Calculated properties

With DFT (PBEsol), we obtain for CrO2Sr (space group P4/mmm, no. 123) (on the lattice of SrCuO2) a bulk modulus of 125 GPa. Calculations on TlFeSe2 (space group C2/m) with DFT-LDA (remark: not the ground state; doubtful) yield a density of states within about 0.2 eV of the Fermi level of 0.645 states/eV per atom. Calculations on U2Pt2Sn (space group P4/mbm) (+4.5% shear strain between [100] and [001]) with optPBE-vdW yield a net magnetic moment of 0.76 μB per atom. With DFT (PBEsol), we obtain for Ni5Ag4 (space group I4/mmm) a volume of 13.1 Å³ per atom. With WC, we obtain for Magnéli phase O17Ti9 (-2% biaxial strain in the (010) plane) a density of states within about 0.4 eV of the Fermi level of 0.475 states/eV per atom. Calculations on CoMn (space group P4/mmm, no. 123) with rMS-RPBEl yield a net magnetic moment of 0.01 μB per atom. With HSE06 hybrid DFT, we obtain for a 2D form of Mo2S2SeTe a calculated band gap of 1.80 eV. Calculations on CrFe3Nb2 (space group P63/mmc, no. 194) (+2.4% uniaxial strain along [0001]) with PET-OMat-S (machine-learned potential) yield an energy relative to the unstrained cell of 4.258 meV/atom and a uniaxial stress, positive in tension of 4.097 GPa. With MACE-MPA-0 (machine-learned potential), we obtain for SrCaY2O8 (space group Cm) a lowest optical phonon at the zone centre (negative if imaginary) of 94.63 cm⁻¹. Calculations on RhCo2Cu2Al (space group Imm2) with rMS-RPBEl yield a density of states within about 0.2 eV of the Fermi level of 0.741 states/eV per atom, a spin polarisation near the Fermi level of -43.38 % and a largest spin moment on one atom of 1.775 μB. Calculations on TlCdCrCl6 (space group P312) with DFT (PBEsol) yield a net magnetic moment of 0.33 μB per atom. Calculations on gamma-Si3N4 (space group Fd-3m) (+3% biaxial strain in the (111) plane) with PBEsol+D3(BJ) yield a calculated band gap of 2.59 eV. In experiments on unstrained Si3N4 (cubic spinel, Fd-3m), the band gap is 4.8 eV (powder, soft X-ray absorption and emission spectroscopy). Calculations on F2MnS6 (space group C2/m, no. 12) (-1.2% biaxial strain in the (010) plane) with OFR2 yield a net magnetic moment of 0.56 μB per atom. Calculations on HfSn2SSe5 (space group P3m1) (+1.5% uniaxial strain along [1-100], other dimensions held) with HSE06+D3 yield a calculated band gap of 1.35 eV. Calculations on CaPbSSe (space group P4mm, no. 99) with SevenNet-0 (machine-learned potential) yield a volume of 26.9 Å³ per atom. Calculations on Al4As4GaSb (space group Imm2, no. 44) with MACE-MPA-0 (machine-learned potential) yield a volume of 24.5 Å³ per atom. With r2SCAN meta-GGA, we obtain for Ag9InSn2 (space group P-6m2, no. 187) a formation energy of 0.09 eV per atom. Calculations on MgSb4Sr4Zn (space group Cm, no. 8) (-0.75% biaxial strain in the (001) plane) with evGW0@r2SCAN yield a calculated band gap of 1.41 eV. Calculations on BrCdPSr (space group R3m, no. 160) with PET-OMat-S (machine-learned potential) (remark: without LO-TO splitting) yield a highest zone-center phonon frequency of 249 cm⁻¹. With DFT (PBEsol), we obtain for BaCoNi3O8 (space group R-3m, no. 166) a transverse speed of sound in a polycrystal of 2.708 km/s and an elastic Debye temperature of 385.5 K. Calculations on C4Hf2VW (space group R-3m, no. 166) with MACE-MPA-0 (machine-learned potential) yield a bulk modulus of 316 GPa. With HSEsol, we obtain for ordered CoGa0.75Al0.25 (space group R-3m, no. 166) (at 3 GPa) a calculated band gap of 0.00 eV. Calculations on GaLaZn (space group Imm2, no. 44) with HSE06 hybrid DFT yield a density of states within about 0.2 eV of the Fermi level of 0.380 states/eV per atom. With DFT (PBEsol), we obtain for Cu9InSn2 (space group P-6m2, no. 187) (on the lattice of Ag9InSn2) a mean distance to the nearest neighbour of 2.535 Å and a mean distance from the Cu site to its 12 nearest neighbours of 2.853 Å. With HSE06+D3, we obtain for C12H12Br2Cl2CuN2 (space group P-1) (-1.5% biaxial strain in the (001) plane) a calculated band gap of 2.89 eV. Calculations on CuMn7N2 (space group P4/mmm, no. 123) with HSE12s yield a largest spin moment on one atom of 4.177 μB. With WC, we obtain for Mn5WZr4 (space group P4/mmm, no. 123) a net magnetic moment of 0.16 μB per atom. Calculations on SiVZr (space group P-62m, no. 189) with r2SCAN meta-GGA yield a density of states within about 0.2 eV of the Fermi level of 0.896 states/eV per atom, a spin polarisation near the Fermi level of 1.33 % and a largest spin moment on one atom of 1.556 μB. With SevenNet-0 (machine-learned potential), we obtain for SrIn4Ge3 (space group P4/mmm) a shear modulus (Hill average) of 3.53 GPa, a Young's modulus (Hill average) of 10.29 GPa, an elastic constant C11 of 46.64 GPa, an elastic constant C12 of 31.52 GPa, an elastic constant C13 of 35.71 GPa and an elastic constant C33 of 55.17 GPa. Calculations on Ba3P4Pd2 (space group C2/m, no. 12) with DFT (PBEsol) yield a mean distance from the Pd site to its 3 nearest neighbours of 2.403 Å. With HSE06 hybrid DFT, we obtain for Ca5Au4Mg (space group P4/mmm) (+1.2% uniaxial strain along [001]) a calculated band gap of 0.00 eV. Calculations on LiMnAu4Zn2 (space group P4/mmm) with DFT (PBEsol) (remark: not the ground state) yield a volume of 15.1 Å³ per atom.